Computed values

[hybrid DFT (HSE06)] M-NbGdO4, point defect Na_Nb, 1-in-4 replacement: calculated widest gap near the Fermi level = 1.878 eV, calculated gap between filled and empty levels = 0.704 eV, net spin moment of the cell = 24 μB, largest spin moment on one atom = 6.849 μB [experiment: undoped NbGdO4 (monoclinic fergusonite, C2/c): band gap = 4.93 eV (powder, UV-vis diffuse reflectance)]
[hybrid DFT (HSE06)] Rb2KNbO4 (I-42m, no. 121), neutral potassium antisite on the rubidium site, 40-atom supercell: calculated widest gap near the Fermi level = 4.710 eV, calculated gap between filled and empty levels = 4.710 eV
[r2SCAN50] trigonal GeSb4S7 (P-3m1, No. 164), neutral point defect Vac_S (site 3 of 4), periodic cell with 36 atoms (remark: doubtful): calculated widest gap near the Fermi level = 2.211 eV, calculated gap between filled and empty levels = 2.211 eV
[hybrid DFT (HSE06)] Ba2MgMoO6 (Fm-3m), Zn substituting for Mg, 1 in 4: calculated widest gap near the Fermi level = 3.475 eV, calculated gap between filled and empty levels = 3.475 eV [experiment: undoped Ba2MgMoO6 (Fm-3m): band gap = 2.7 eV (powder, diffuse reflectance)]
[evGW@r2SCAN] Na3POS3 (Cmc21), neutral P interstitial, 32-atom cell: calculated widest gap near the Fermi level = 3.329 eV, calculated gap between filled and empty levels = 3.329 eV
[DFT (r2SCAN)] orthorhombic Ag3AsS4 (Pmn2_1, No. 31) (remark: doubtful): calculated widest gap near the Fermi level = 0.867 eV
[r2SCAN+rVV10] kesterite-type ZnCu2GeS4, point defect Ni_Cu (site 2 of 2), doped with 12.5% nickel: calculated widest gap near the Fermi level = 0.602 eV, calculated gap between filled and empty levels = 0.602 eV [experiment: undoped ZnCu2GeS4 (I-4): band gap = 2.25 eV (single crystal, spectroscopic ellipsometry at room temperature)]
[r2SCAN+rVV10] wurtzite-stannite CdCu2GeSe4: calculated widest gap near the Fermi level = 0.281 eV, calculated gap between filled and empty levels = 0.185 eV [experiment: band gap = 1.2 eV (wurtz-stannite, 300 K, direct)]
[hybrid DFT (HSE06)] Cs2TiBr5I (I4mm), neutral Cs vacancy, 36-atom cell: calculated widest gap near the Fermi level = 2.285 eV, calculated gap between filled and empty levels = 0.000 eV
[hybrid DFT (HSE06)] hexagonal WSi2, point defect Sn_Si, doped with 5.56% tin: calculated widest gap near the Fermi level = 0.326 eV, calculated gap between filled and empty levels = 0.326 eV [experiment: WSi2 (hexagonal, P6222): band gap = 0.4 eV (film, from temperature dependence of resistivity, resistivity versus temperature)]
[hybrid DFT (HSE06)] Al2Ti2GeO9 (C2/m), P substituting for O (site 3 of 7), 1 in 18 (remark: doubtful): calculated widest gap near the Fermi level = 0.637 eV, net spin moment of the cell = 0.333 μB, largest spin moment on one atom = 0.175 μB
[DD-r2SCANH] tetragonal CrBa2O3F (P4/nmm, No. 129), neutral point defect Vac_Ba (next to 5 F and 4 O), periodic cell with 28 atoms: calculated widest gap near the Fermi level = 1.704 eV, calculated gap between filled and empty levels = 0.000 eV, net spin moment of the cell = 10 μB, largest spin moment on one atom = 2.743 μB
[hybrid DFT (HSE06)] orthorhombic Zn3CdS3Se (Amm2, No. 38), point defect Te_S (next to 4 Zn), 1-in-12 replacement: calculated widest gap near the Fermi level = 2.252 eV, calculated gap between filled and empty levels = 2.252 eV
[DFT (PBEsol)] ringwoodite (Mg2SiO4), point defect Te_Mg, 1-in-8 replacement: calculated widest gap near the Fermi level = 2.417 eV, calculated gap between filled and empty levels = 2.417 eV [experiment: undoped Mg2SiO4 (forsterite, olivine, Pnma): band gap = 8.8 eV (approximate)]
[hybrid DFT (HSE06)] monoclinic Cd2Mg2Se3Te (Cm, No. 8), point defect Cu_Cd (next to 4 Se), 1-in-8 replacement: calculated widest gap near the Fermi level = 1.575 eV, net spin moment of the cell = 1 μB, largest spin moment on one atom = 0.256 μB
[hybrid DFT (HSE06)] ScTeI, point defect Bi_Te in a sheet, 1-in-12 replacement: calculated widest gap near the Fermi level = 1.020 eV, calculated gap between filled and empty levels = 0.000 eV